When CoFe8Pt3 (#10) is calculated with PET-OMat-S (machine-learned potential), the formation enthalpy is -0.09 eV atom⁻¹. When Ta2Pt2Se5Te3 (P3m1) is calculated with rVV10, the formation enthalpy is -0.37 eV atom⁻¹. When lithium sulfide (#194) is calculated with PBEsol, the atomic volume is 15.3 A^3/atom. In experiments on Li2S (Fm-3m), the volume is 15.62 Å³/atom (diffraction). We ran PET-MAD-S 1.6+D3(BJ) (machine-learned potential) on C6H16O14 (P-1) (-1.5% biaxial strain in the (001) plane) and found that its atomic volume is 7.0 A^3/atom. As measured, unstrained C6H16O14 (P-1) has a volume of 7.50 Å³/atom (295 K, diffraction). When zinc tantalate (#5) (biaxially strained by +2.4% in the (001) plane) is calculated with r²SCAN, the orientationally averaged effective hole mass (harmonic average) is 1.940 m_e and the average in-plane stress (tensile positive) is 6.234 GPa. We ran PBEsol on KSiN5O2 (#14) and found that its bulk modulus is 14 GPa. When HfRu5Al4 (#123) (under 5 GPa pressure) is calculated with HSE06, the DOS within ~0.2 eV of E_F is 0.420 states/eV per atom. We ran HSE06 on Ga4B3As7 (#160) (biaxially strained by +2% in the (0001) plane) and found that its atomic volume is 19.4 A^3/atom. When B2 MoW is calculated with PBEsol+DMFT, the largest local d moment surviving at long times in the paramagnet is 0.065 μ_B, the maximum short-time (τ = 0) d-shell moment is 1.710 μ_B and the quasiparticle mass enhancement is 1.056. We ran PBEsol on BeAg2PbS4 (I-42m) and found that its calculated band gap E_g is 0.00 eV. We ran OFR2 on Hg5ZnSe5Te (#143) (biaxially strained by +1% in the (0001) plane) and found that its atomic volume is 29.1 A^3/atom. We ran PBEsol on NbTiCo10 (#148) and found that its crystal density is 9.027 g/cc, its ⟨d_NN⟩ is 2.454 Å, its a-axis lattice constant is 4.366 Å, its c is 24.41 Å and its average Ti-site bond length (12 nearest neighbors) is 2.508 Å. We ran r²SCAN on Au6Al (#148) (under 15 GPa pressure) and found that its R at 589 nm is 78.65 %, its extinction coefficient at 589 nm is 3.604, its n(193 nm) is 1.698 and its extinction coefficient at 193 nm is 1.433. We ran SCAN+rVV10 on CdAsP (#5) (under 1 GPa pressure) and found that its atomic volume is 20.6 A^3/atom. We ran SCAN+rVV10 on Mg2Al2Se5 (#164) (under 3 GPa pressure) and found that its atomic volume is 21.8 A^3/atom. We ran PBEsol on ZrPt7 (#225) (uniaxially strained by -1.5% along [111]) and found that its atomic volume is 15.4 A^3/atom.